crystal  symmetry  system  functional  remark  result  measured
YSc5N6  #47  -  PBE  doubtful: it includes the strain energy of another functional's geometry  formation energy from the elements -2.1 eV per atom  -
CoZn4O5  P3m1  -  LDA  doubtful: it includes the strain energy of another functional's geometry  formation energy from the elements -1.5 eV per atom  -
Cd2GeZnSe4  Amm2  at 6 GPa  LDA  -  volume per atom 20 Å³/atom  -
Na4BN2Cl  #123  -  PBEsol  -  formation energy from the elements -0.7 eV per atom  -
Al3Se2S  -  sheet  PBE  -  CBM depth below vacuum 3.9 eV  -
In2Ga2As3Sb  #160  +1.5% [0001] uniaxial strain, lateral dimensions fixed  SevenNet-l3i5 (machine-learned potential)  -  elastic strain energy 1.683 meV per atom; longitudinal stress in uniaxial tension (+) or compression (−) 1.268 GPa  -
Pb2RuSnO6  P4/mmm  -  PBEsol  doubtful  spin polarization around the Fermi energy 5.34 %; maximum local spin moment 0.860 μB  -
Zr3N4  I-43d  -  SevenNet-0+D3(BJ) (machine-learned potential)  -  volume per atom 16 Å³/atom  -
Fe3CoB4  #44  +1% strain applied along the [100] axis  revPBE  -  total magnetic moment per atom 0.6 μB per atom  -
Al3GaSb2As2  #42  -  PBEsol  -  lowest zone-center optical phonon frequency (negative if imaginary) 72.34 1/cm  -
AlB4N5  #8  at 4 GPa  HSE06@PBE  -  calculated bandgap 3.4 eV  -
ordered InSe0.5S0.5  -  sheet  vdW-DF-cx  -  calculated direct band gap 1.613 eV  -
SnWO5  Amm2  -  MACE-MPA-0 (machine-learned potential)  without LO-TO splitting  top zone-centre optical mode 838 1/cm  -
silicon  #12  -  r2SCAN  -  lowest zone-center optical phonon frequency (negative if imaginary) 98.68 1/cm  -
rocksalt lead telluride  -  -  r2SCAN  -  volume per atom 35 Å³/atom  volume = 33.90 Å³/atom (diffraction)
InGaAsSb  #25  -  PET-OMat-S (machine-learned potential)  -  formation energy from the elements -0.2 eV per atom  -
MnCoPtNi5  #71  -  PET-OMat-S (machine-learned potential)  -  formation energy from the elements -0.1 eV per atom  -
rhombohedral LaAlO3  R-3c  -  PBE  -  calculated bandgap 4.0 eV  band gap = 5.6 eV (perovskite)
InGaAl2As2Sb2  #6  (001) in-plane biaxial strain of -2.4%  SevenNet-l3i5 (machine-learned potential)  -  elastic strain energy 9.161 meV per atom; direction-averaged in-plane stress σ_ip (positive for tension) -2.215 GPa  -
Co  I4/mmm  -  r²SCAN+rVV10  doubtful: it relaxed to a cell whose proportions differ from the given one's by over 8%  bulk modulus B_0 214 GPa  Co (P63/mmc): bulk modulus = 190.1 GPa (single crystal, from single-crystal elastic constants)
ScTaO4  P-4m2  -  HSEsol  -  calculated bandgap 4.0 eV  -
ordered CdSe0.5Te0.5  #115  -  PBE  -  bulk modulus B_0 40 GPa  -
Fe2NiF6  #136  -  PBE+U  -  maximum local spin moment 3.780 μB  -
CuSn4  #68  -  PBEsol  -  formation energy from the elements 0.0 eV per atom  -